DFT results

Na2NiAs2 (space group Cmcm) by PET-OMat-S (machine-learned potential) → V/N 21.2 Å^3/atom
BaSrHfSnO6 (space group F-43m) by PBE → volumetric mass density 7.163 g/cm³, ⟨dNN⟩ 2.247 Å, a-axis length 8.307 Å, average Sn-site bond length (6 nearest neighbors) 2.080 Å
CSiO4 (space group F-43m) by LAK → formation energy -1.80 eV atom⁻¹
LiCaLaHf3O9 (space group P3m1) by PBEsol → calculated direct gap Eg,dir 3.693 eV
HfSiO4 (space group P-421m), at 2.5 GPa by LDA → effective mass of electrons 1.30 m₀
KLiSb2F12 (space group R-3m) by PBEsol → effective mass of electrons 1.03 m₀
hexagonal Ag2O (space group P-3m1), -1% uniaxial strain along [11-20] by PBE → V/N 14.7 Å^3/atom; vs lab value: unstrained Ag2O (Pn-3m): volume = 17.98 Å³/atom (diffraction)
Au2PdAg (space group F-43m) by PET-OMat-S (machine-learned potential) → lowest Γ-point phonon frequency excluding acoustic modes (imaginary reported as negative) 95.72 cm⁻¹
Ca2NiMoO6 (space group Fm-3m) by PBE+U → calculated band gap on the k-point mesh, which may exceed the true gap (0 if below 0.1 eV) 2.63 eV
NiHfO3 (space group R-3) by HSE06 → maximum site-projected spin moment 1.734 μB
Zn3CdSn2O8 (space group Pm) by PBEsol → a-axis length 5.323 Å, unit-cell parameter b 3.280 Å, lattice parameter c 9.623 Å, volumetric mass density 6.662 g/cm³, ⟨dNN⟩ 1.992 Å, lattice angle β of the conventional cell 90.81 deg
RuCo2Si6 (space group Immm) by PBE → density of electronic states g(E) within roughly 0.2 eV on either side of the Fermi level 0.462 states/eV per atom
TaNbC2 (space group P3m1), on the lattice of TaNbN2 by PBEsol → ⟨dNN⟩ 2.037 Å, average C-site bond length (4 nearest neighbors) 2.047 Å
BC2O (space group P2221) by PBE → density of states at the Fermi level 0.291 states/eV per atom
NaTl-type LiIn by PBEsol (remark: without LO-TO splitting) → highest optical phonon frequency at Γ 285 cm⁻¹
PtAuCuAl (space group Pmmm), at 9 GPa by PBEsol → a-axis length 3.663 Å, unit-cell parameter b 3.785 Å, lattice parameter c 3.936 Å, volumetric mass density 14.68 g/cm³, ⟨dNN⟩ 2.634 Å, average Au-site bond length (12 nearest neighbors) 2.684 Å
RhNi2Cu (space group Cmmm) by LDA (remark: doubtful) → net magnetic moment μ 0.08 μB per atom
Lu2O3 (space group Ia-3) by PW91 → V/N 14.3 Å^3/atom; vs lab value: volume = 14.04 Å³/atom (diffraction)
TaNb2C3 (space group Immm), -0.75% uniaxial strain along [001] by PBEsol → density of electronic states g(E) within roughly 0.2 eV on either side of the Fermi level 0.329 states/eV per atom, strain energy per atom 0.998 meV per atom, longitudinal stress in uniaxial tension (+) or compression (−) -3.764 GPa
MoSe2, ultrathin sheet, ε_biax = +2% in plane by revPBE → calculated band gap 1.22 eV
Li2ZnSnSe4 (space group I-4) by HSE06 → calculated direct gap Eg,dir 2.427 eV; vs lab value: Li2ZnSnSe4 (monoclinic, Pc): band gap = 2.0 eV
SnGeO4 (space group Cmmm), uniaxially strained by +1.5% along [100] by LDA (remark: without LO-TO splitting) → highest optical phonon frequency at Γ 780 cm⁻¹
RbVCrO6 (space group Imma) by HSEsol → calculated band gap 1.53 eV
GaAlP2 (space group P3m1), external pressure of 2 GPa by PBEsol (remark: without LO-TO splitting) → highest optical phonon frequency at Γ 456 cm⁻¹